compound, symmetry, case, theory, remark, result, measured
trigonal GaAl2PAs2, "P3m1, no. 156", uniaxial [0001] strain of +1%, PBE, -, cell volume per atom 22.9 A^3/atom, -
tetragonal Cd2ZnSe3, "I-4m2, no. 119", -1% (001) biaxial strain, PBE, -, unit-cell parameter a 4.216 Å; cell parameter along the c axis 18.51 Å; density ρ 5.321 g cm⁻³; ⟨d_NN⟩ 2.586 Å; minimum first-shell distance around Cd 2.665 Å; longest center-to-vertex distance in the Cd coordination polyhedron 2.670 Å, -
Ga2Te2Se, -, isolated sheet, PBEsol, -, computed band gap 0.53 eV, -
β-SiC, -, under +1.5% shear between [001] and [110], PBE, -, minimum optical phonon frequency ω_min at the Γ point (imaginary modes negative) 766.0 cm⁻¹; ε_∞ (isotropic average) 7.006; zero-frequency electronic refractive index (directional average) 2.647, "unstrained SiC (F-43m): electronic permittivity = 6.52; unstrained SiC (β, F-43m): refractive index = 2.63 (at 589 nm)"
tetragonal Ti3W2Al11, "P4mm, no. 99", uniaxial [110] strain of -0.8%, PBEsol, -, unit-cell parameter a 3.827 Å; cell parameter along the c axis 16.51 Å; density ρ 5.549 g cm⁻³; ⟨d_NN⟩ 2.695 Å; minimum first-shell distance around Al 2.695 Å; longest center-to-vertex distance in the Al coordination polyhedron 2.872 Å, -
rhombohedral MgHfAs2, "R-3m, no. 166", -, LDA, -, cell volume per atom 19.6 A^3/atom, -
orthorhombic TiTaGe2Si2, "F222, no. 22", -, MACE-MPA-0 (machine-learned potential), without LO-TO splitting, highest optical phonon frequency at Γ 367 cm⁻¹, -
Sn2GeSe6, -, "isolated sheet, isotropic in-plane strain of +3%", PBEsol, -, ionisation energy 6.12 eV, -
monoclinic La2ScLuO6, "Pm, no. 6", fixed La2YLuO6 cell, PBEsol, -, computed E_g^dir 3.902 eV, -
tetragonal CaIn2Si2, "P4mm, no. 99", "+3% biaxial strain parallel to (001), zero out-of-plane strain", PBE, doubtful, density of states within about 0.2 eV of the Fermi energy 0.202 states/eV per atom, -
HfZrWN3, P3m1, -, r2SCAN+rVV10, doubtful: it includes the strain energy of another functional's geometry, E_form -1.35 eV atom⁻¹, -
rhombohedral ordered In0.5Ga0.5N, "R3m, no. 160", +0.75% (0001) biaxial strain, revPBE+D3, -, cell volume per atom 14.0 A^3/atom, -
La2TiFeO6, P4/mmm, -, PBE, -, cell volume per atom 12.2 A^3/atom, -
Ge2S3Se, P3m1, -, rev-vdW-DF2, -, density of states within about 0.2 eV of the Fermi energy 0.176 states/eV per atom, -
BaCaTi2O6, Fm-3m, -0.75% biaxial strain in the (111) plane, PBE0, -, computed E_g^dir 3.990 eV, -
W3MoO12, Pmm2, "+1.5% biaxial strain in the (100) plane, other dimensions held", PBEsol, -, ⟨d_NN⟩ 1.832 Å; minimum first-shell distance around O 1.717 Å; longest center-to-vertex distance in the O coordination polyhedron 1.915 Å, -